Computed values

* V₇Mn₆Fe₂ (P2/m): r2SCAN D_calc 6.81 g/cm3, formation energy ΔE_cp relative to the most competing phases 234 meV/atom, E_coh per atom 4.07 eV/atom, electronic density of states at the Fermi level N(E_F) 0.96 per eV per atom
* KPt₅(10-10) (P6/mmm), alternative slab cut: r2SCAN surface energy σ 1.2 J/m2
* MgZn₅O₆ (P6₃cm): HSE06 volume per atom 12 Å³/atom
* Ni₅O₈ (P3₁21): r2SCAN+U maximum local magnetic moment 1.61 Bohr magnetons, magnetization 0.00 T, min(E_non-FM) − E_FM -15 meV per magnetic atom
* Li₂BaSnSe₄ (I-42m): HSE06 theoretical band gap E_g 2.6 eV; vs measured: band gap = 2.18 eV (powder)
* Cd₃TeSeS (P6₃mc): r2SCAN+rVV10 total magnetic moment per atom 0.0 Bohr magnetons per atom
* CuAlCl4 (I-4), interstitial H: the study of a defect (r2SCAN, against HSE06's band edges) defect formation energy (DFE) with E_F at the center of the band gap, under defect-favoring growth conditions 1.96 eV
* VRh₄Zn₅ (Cmmm): r2SCAN shear elastic modulus 76 GPa, tensile modulus 198 GPa